Simulation summary

(1 1 2)-oriented orthorhombic CoRhO3 surface (Pna21, No. 33), no spin by r2SCAN (remark: may be polar) → surface energy per unit area 2.1 J/m²
tetragonal KNa5O3 (P4/nmm, No. 129) by r2SCAN → atomic volume 15 Å³ per atom
(11-20)-oriented hexagonal BaRh surface (P63/mmc, No. 194) by PBE → surface energy per unit area 0.6 J/m²
orthorhombic ordered Ga1.5Al0.5O3 (Pna21, No. 33) by HSE06 → computed smallest direct gap 4.74 eV, computed band gap with SOC 4.74 eV; vs lab value: Ga1.5Al0.5O3 (alloy, monoclinic beta, C2/m): band gap = 5.15 eV (film, XPS energy loss onset)
(0 0 1)-oriented tetragonal BaRu2Si2 surface (I4/mmm, No. 139) by PBE → WF 1.4 eV
SnSe with 10^19.41 lithium dopant atoms per cubic centimetre, synthesized at 610 °C with the anion share set to 1 by HSE (33% exact exchange) defect energies in mass action → log₁₀ of the free-hole density nh in cm⁻³ 19.67, log₁₀ of the charge carried by compensating defects in e per cm³ 15.74, solid solubility as log10(atoms/cm³) 19.51, supersaturation of the dopant -0.0243 eV
Si–Si dimer with its dangling bonds capped by –H (left) and –CH3 (right) by PBE → strain plus steric repulsion energy 0.09 eV per dimer, ionization energy 4.11 eV
UNi5 (P6/mmm), no spin by r2SCAN → atomic volume 13 Å³ per atom
wurtzite ZnTe (P63mc) by HSE06+D3 → E_f -0.5 eV atom⁻¹; vs lab value: ZnTe (cubic, F-43m): formation enthalpy = -120 kJ/mol
rhombohedral PTO (PbTiO3) (R-3, No. 148) by r2SCAN → ρ 6.15 g/cc, E_hull (compound itself excluded from the hull) 20 meV atom⁻¹, cohesive energy Ec 5.73 eV atom⁻¹; vs lab value: PbTiO3 (P4mm): density = 7.9 g/cm³ (single crystal)
tetragonal Th2RhC2 (I4/mmm, No. 139) by r2SCAN → net spin moment 0.0 μ_B/atom
monoclinic TlZrF5 (P21/c, No. 14) by r2SCAN → ρ 6.18 g/cc, E_hull (compound itself excluded from the hull) -18 meV atom⁻¹, cohesive energy Ec 5.23 eV atom⁻¹; vs lab value: density = 6.12 g/cm³ (single crystal)
monoclinic AlSi38BC38N2 (Pm, No. 6), point defect Sc_Si by r2SCAN → room-temperature linewidth of the acceptor emission band 0.38 eV, HR factor of the defect 3.3
(0 0 1)-oriented orthorhombic OsIr surface (Pmma, No. 51) by r2SCAN → surface energy per unit area 3.0 J/m²
trigonal Li3BiO3 (P-3, No. 147) by r2SCAN+D4 → ρ 4.83 g/cc
(0 0 1)-oriented tetragonal BaAuGe3 surface (I4mm, No. 107) by r2SCAN+rVV10 → surface energy per unit area 1.0 J/m²